Computed values

r2SCAN meta-GGA gives TaW<sub>2</sub>Mo<sub>3</sub>C<sub>6</sub> in P3m1, no. 156 ((0001) biaxial strain, ε = +1.5%) a V/N of 11 A^3/atom.
LAK gives hydrophilite (CaCl<sub>2</sub>) a V/N of 28 A^3/atom. Measurements on CaCl2 (Pnnm) find a volume of 28.09 Å³/atom (diffraction).
DFT (PBE) gives CsCl-type NaBr in Pm-3m, no. 221 a V/N of 26 A^3/atom. In experiments on NaBr (Fm-3m), the volume is 26.64 Å³/atom (diffraction).
MACE-MPA-0 (machine-learned potential) gives 8H-SiC in P6<sub>3</sub>mc, no. 186 ((0001) biaxial strain, ε = -0.8%) a V/N of 10 A^3/atom. When unstrained SiC (8-layer polytype, P63mc) is measured, the volume is 10.34 Å³/atom (diffraction).
DFT-LDA gives MoCo<sub>2</sub> in Fd-3m, no. 227 (+0.75% [001] uniaxial strain) (remark: doubtful) a V/N of 11 A^3/atom.
PET-OMat-S (machine-learned potential) gives RhCo in R-3m, no. 166 (at a pressure of 4 GPa) a V/N of 12 A^3/atom.
DFT (PBE) predicts that rutile GeO<sub>2</sub> has a V/N of 10 A^3/atom. In experiments on it, the volume is 9.26 Å³/atom (diffraction).
DFT (PBE) predicts that α-Al<sub>2</sub>O<sub>3</sub> (at a pressure of 10 GPa) has a V/N of 8 A^3/atom. When Al2O3 (R-3c) at ambient pressure is measured, the volume is 8.50 Å³/atom (diffraction).